compound & symmetry & functional & result & measured \\
\hline
Cs$_2$SrCaBi$_2$ & P$\bar{4}$m2 & r2SCAN+rVV10 shifted to the HSE06 gap & n(0) 2.58; high-frequency dielectric constant 6.67; refractive index n (λ = 589 nm) 3.28; optical birefringence (λ → ∞) 0.002; birefringence at a wavelength of 589 nm 0.163; direct absorption onset at α = 1 μm⁻¹ 1.84 eV & - \\
BiCO$_3$ & R$\bar{3}$m & r2SCAN+rVV10 shifted to the HSE06 gap & n(0) 2.34; high-frequency dielectric constant 5.46; refractive index n (λ = 589 nm) 2.52; optical birefringence (λ → ∞) 0.219; birefringence at a wavelength of 589 nm 0.440; direct absorption onset at α = 1 μm⁻¹ 2.65 eV & - \\
spinel Y$_2$MgS$_4$ & - & r2SCAN shifted to the HSE06 gap & n(0) 2.23; high-frequency dielectric constant 4.98; refractive index n (λ = 589 nm) 2.34; ν$_d$ 15; direct absorption onset at α = 1 μm⁻¹ 3.54 eV; calculated optical absorption onset relative to E$_g$ 0.76 eV & - \\
NaPdIO$_6$ & P312 & r2SCAN shifted to the HSE06 gap & n(0) 2.16; high-frequency dielectric constant 4.65; refractive index n (λ = 589 nm) 2.27; optical birefringence (λ → ∞) 0.313; birefringence at a wavelength of 589 nm 0.385; ν$_d$ 13 & - \\
C10H5BrO3 & P-1 & r2SCAN+rVV10 shifted to the HSE06 gap & n(0) 1.91; high-frequency dielectric constant 3.64; refractive index n (λ = 589 nm) 1.99; optical birefringence (λ → ∞) 0.566; birefringence at a wavelength of 589 nm 0.668; ν$_d$ 13 & - \\
C$_{24}$H$_{30}$S$_2$Se$_4$ & P$\bar{1}$ & r2SCAN+rVV10 shifted to the HSE06 gap & n(0) 2.07; high-frequency dielectric constant 4.27; refractive index n (λ = 589 nm) 2.66; optical birefringence (λ → ∞) 0.797; birefringence at a wavelength of 589 nm 2.042; direct absorption onset at α = 1 μm⁻¹ 2.15 eV & - \\
GdBiTe$_3$ & R3m & r2SCAN+rVV10 shifted to the HSE06 gap & n(0) 3.72; high-frequency dielectric constant 13.8; refractive index n (λ = 589 nm) 4.78; optical birefringence (λ → ∞) 0.177; birefringence at a wavelength of 589 nm 0.278; direct absorption onset at α = 1 μm⁻¹ 1.42 eV & - \\
monocalcium aluminate & P2$_1$/c & r2SCAN shifted to the HSE06 gap & n(0) 1.64; high-frequency dielectric constant 2.70; refractive index n (λ = 589 nm) 1.66; optical birefringence (λ → ∞) 0.020; birefringence at a wavelength of 589 nm 0.021; ν$_d$ 61 & refractive index = 1.643 (at 589 nm, single value), size of the birefringence = 0.02 (single crystal, at 589 nm) \\
C$_{24}$H$_{34}$O$_{14}$ & P$\bar{1}$ & r2SCAN+rVV10 shifted to the HSE06 gap & n(0) 1.63; high-frequency dielectric constant 2.65; refractive index n (λ = 589 nm) 1.65; optical birefringence (λ → ∞) 0.179; birefringence at a wavelength of 589 nm 0.199; ν$_d$ 36 & - \\
RbK2NaCl4 & Cmcm & r2SCAN+rVV10 shifted to the HSE06 gap & n(0) 1.53; high-frequency dielectric constant 2.35; refractive index n (λ = 589 nm) 1.55; optical birefringence (λ → ∞) 0.007; birefringence at a wavelength of 589 nm 0.007; ν$_d$ 49 & - \\
CaNb$_2$S$_4$ & Pbcm & r2SCAN shifted to the HSE06 gap & n(0) 3.25; high-frequency dielectric constant 10.5; refractive index n (λ = 589 nm) 4.58; optical birefringence (λ → ∞) 0.718; birefringence at a wavelength of 589 nm 2.115; direct absorption onset at α = 1 μm⁻¹ 1.78 eV & - \\
Cs2PdPo2 & Immm & r2SCAN+rVV10 shifted to the HSE06 gap & n(0) 2.80; high-frequency dielectric constant 7.83; refractive index n (λ = 589 nm) 3.58; optical birefringence (λ → ∞) 1.042; birefringence at a wavelength of 589 nm 2.380; direct absorption onset at α = 1 μm⁻¹ 1.75 eV & - \\
CaYbBr4 & C2/m & r2SCAN+rVV10 shifted to the HSE06 gap & n(0) 1.78; high-frequency dielectric constant 3.17; refractive index n (λ = 589 nm) 1.82; optical birefringence (λ → ∞) 0.076; birefringence at a wavelength of 589 nm 0.100; ν$_d$ 21 & - \\
CsTlUCl$_6$ & P$\bar{3}$1c & r2SCAN+U shifted to the HSE06 gap & n(0) 1.71; high-frequency dielectric constant 2.92; refractive index n (λ = 589 nm) 1.74; optical birefringence (λ → ∞) 0.041; birefringence at a wavelength of 589 nm 0.045; ν$_d$ 30 & - \\
Cd3BeTe4 & P-43m & r2SCAN+rVV10 shifted to the HSE06 gap & n(0) 2.68; high-frequency dielectric constant 7.19; refractive index n (λ = 589 nm) 3.07; direct absorption onset at α = 1 μm⁻¹ 2.13 eV; calculated optical absorption onset relative to E$_g$ 0.03 eV; direct absorption onset at α = 10 μm⁻¹ 3.11 eV & - \\
magnesium silicon phosphide & Pna2$_1$ & r2SCAN shifted to the HSE06 gap & n(0) 2.76; high-frequency dielectric constant 7.61; refractive index n (λ = 589 nm) 3.00; optical birefringence (λ → ∞) 0.034; birefringence at a wavelength of 589 nm 0.054; direct absorption onset at α = 1 μm⁻¹ 2.91 eV & MgSiP2 (I-42d): electronic permittivity = 7.622 (single crystal, along c, ellipsometry) \\
C$_4$H$_6$N$_3$NaO$_6$ & P2$_1$/c & r2SCAN+rVV10 shifted to the HSE06 gap & n(0) 1.62; high-frequency dielectric constant 2.64; refractive index n (λ = 589 nm) 1.65; optical birefringence (λ → ∞) 0.310; birefringence at a wavelength of 589 nm 0.334; ν$_d$ 34 & - \\
YSeF & P21/m & r2SCAN shifted to the HSE06 gap & n(0) 2.21; high-frequency dielectric constant 4.86; refractive index n (λ = 589 nm) 2.32; optical birefringence (λ → ∞) 0.166; birefringence at a wavelength of 589 nm 0.193; ν$_d$ 14 & - \\
CdMoF$_6$ & R$\bar{3}$ & r2SCAN+U shifted to the HSE06 gap & n(0) 1.59; high-frequency dielectric constant 2.54; refractive index n (λ = 589 nm) 1.62; optical birefringence (λ → ∞) 0.021; birefringence at a wavelength of 589 nm 0.026; direct absorption onset at α = 1 μm⁻¹ 4.84 eV & - \\
barium hydride bromide & P4/nmm & r2SCAN+rVV10 shifted to the HSE06 gap & n(0) 1.92; high-frequency dielectric constant 3.67; refractive index n (λ = 589 nm) 1.96; optical birefringence (λ → ∞) 0.007; birefringence at a wavelength of 589 nm 0.006; ν$_d$ 29 & - \\
KNpH$_2$F$_8$ & P$\bar{1}$ & r2SCAN+rVV10 shifted to the HSE06 gap & n(0) 1.49; high-frequency dielectric constant 2.23; refractive index n (λ = 589 nm) 1.50; optical birefringence (λ → ∞) 0.073; birefringence at a wavelength of 589 nm 0.075; ν$_d$ 57 & - \\
Rb3Tl3AgCl8 & C2/m & r2SCAN+rVV10 shifted to the HSE06 gap & n(0) 1.85; high-frequency dielectric constant 3.44; refractive index n (λ = 589 nm) 1.97; optical birefringence (λ → ∞) 0.092; birefringence at a wavelength of 589 nm 0.168; direct absorption onset at α = 1 μm⁻¹ 0.99 eV & - \\
C$_{17}$H$_{18}$N$_2$S$_2$ & P$\bar{1}$ & r2SCAN+rVV10 shifted to the HSE06 gap & n(0) 1.83; high-frequency dielectric constant 3.33; refractive index n (λ = 589 nm) 1.88; optical birefringence (λ → ∞) 0.295; birefringence at a wavelength of 589 nm 0.350; ν$_d$ 19 & - \\
Mn$_5$CrO$_8$ & C2/m & r2SCAN+U shifted to the HSE06 gap & n(0) 2.16; high-frequency dielectric constant 4.68; refractive index n (λ = 589 nm) 2.27; optical birefringence (λ → ∞) 0.262; birefringence at a wavelength of 589 nm 0.324; direct absorption onset at α = 1 μm⁻¹ 2.74 eV & - \\
BiAlCrO$_6$ & P4$_2$nm & r2SCAN shifted to the HSE06 gap & n(0) 2.42; high-frequency dielectric constant 5.88; refractive index n (λ = 589 nm) 2.69; optical birefringence (λ → ∞) 0.082; birefringence at a wavelength of 589 nm 0.132; direct absorption onset at α = 1 μm⁻¹ 2.31 eV & - \\
Ba(C$_2$H$_2$O$_4$)(C$_2$O$_4$)·2H$_2$O & C2/c & r2SCAN+rVV10 shifted to the HSE06 gap & n(0) 1.62; high-frequency dielectric constant 2.61; refractive index n (λ = 589 nm) 1.63; optical birefringence (λ → ∞) 0.133; birefringence at a wavelength of 589 nm 0.145; ν$_d$ 54 & - \\
Na$_2$PbMgF$_6$ & R3 & r2SCAN shifted to the HSE06 gap & n(0) 1.53; high-frequency dielectric constant 2.33; refractive index n (λ = 589 nm) 1.54; optical birefringence (λ → ∞) 0.005; birefringence at a wavelength of 589 nm 0.004; ν$_d$ 44 & - \\
C10H10K2O8S2 & P21/c & r2SCAN+rVV10 shifted to the HSE06 gap & n(0) 1.74; high-frequency dielectric constant 3.02; refractive index n (λ = 589 nm) 1.79; optical birefringence (λ → ∞) 0.278; birefringence at a wavelength of 589 nm 0.331; ν$_d$ 17 & - \\
BaCa$_2$SbP & P4mm & r2SCAN+rVV10 shifted to the HSE06 gap & n(0) 2.56; high-frequency dielectric constant 6.54; refractive index n (λ = 589 nm) 3.04; optical birefringence (λ → ∞) 0.020; birefringence at a wavelength of 589 nm 0.006; direct absorption onset at α = 1 μm⁻¹ 2.31 eV & - \\
Li$_2$TaNbO$_6$ & P4mm & r2SCAN shifted to the HSE06 gap & n(0) 1.99; high-frequency dielectric constant 3.96; refractive index n (λ = 589 nm) 2.04; optical birefringence (λ → ∞) 0.021; birefringence at a wavelength of 589 nm 0.016; ν$_d$ 28 & - \\
C$_{14}$H$_{12}$CuN$_6$NiO$_2$ & C2/c & r2SCAN+rVV10 shifted to the HSE06 gap & n(0) 1.75; high-frequency dielectric constant 3.06; refractive index n (λ = 589 nm) 1.78; optical birefringence (λ → ∞) 0.343; birefringence at a wavelength of 589 nm 0.365; ν$_d$ 32 & - \\
GaSeCl & Pmn21 & r2SCAN+rVV10 shifted to the HSE06 gap & n(0) 2.18; high-frequency dielectric constant 4.74; refractive index n (λ = 589 nm) 2.27; optical birefringence (λ → ∞) 0.105; birefringence at a wavelength of 589 nm 0.138; ν$_d$ 18 & - \\